Computed values

PBE0 gives ordered Cd0.5Hg0.5S0.5Se0.5 (space group I-4m2) a theoretical band gap of 1.48 eV.
PBEsol+DMFT gives Pd4In2SnSb (space group Pm) a theoretical band gap of 0.00 eV.
HSE06 gives Sc3Pd2Cu (space group P-3m1) (keeping the Sc3Au2Cu lattice) a theoretical band gap of 0.00 eV.
HISS predicts that xenon (space group P6_3/mmc) (biaxially strained by -1.2% in the (0001) plane) has a theoretical band gap of 7.85 eV. Measurements on unstrained Xe (Fm-3m) find an optical gap of 8.37 eV (n=1 exciton in vacuum-ultraviolet absorption).
r2SCAN+SOC predicts that Ag3Ga2 (space group C2/m) has a theoretical band gap of 0.00 eV.
LDA gives LiO2Br (space group P4_2/ncm) (biaxially strained by -1.2% in the (001) plane) (remark: doubtful: it relaxed to a cell whose proportions differ from the given one's by over 8%) a theoretical band gap of 0.96 eV.
PBE0@PBE gives ordered Hf0.5Zr0.5O2 (space group I4_1/amd) a theoretical band gap of 6.20 eV.
PBEsol+DMFT predicts that Hf2Ti2Cr3N7 (space group R3m) (at 3 GPa) has a theoretical band gap of 0.00 eV.
MN12-SX predicts that Al2TeS4 (space group C2/m) has a theoretical band gap of 2.61 eV.
HSE06 predicts that ZnCdMnNbO6 (space group P1) (spins ferromagnetic) has a theoretical band gap of 2.50 eV.
HSE06 gives Co2Pt2Cu3 (space group C2/m) a theoretical band gap of 0.00 eV.
HSE06 gives ordered Ba0.5Sr0.5O2 (space group C2/m) (under an applied pressure of 4 GPa) a theoretical band gap of 4.29 eV.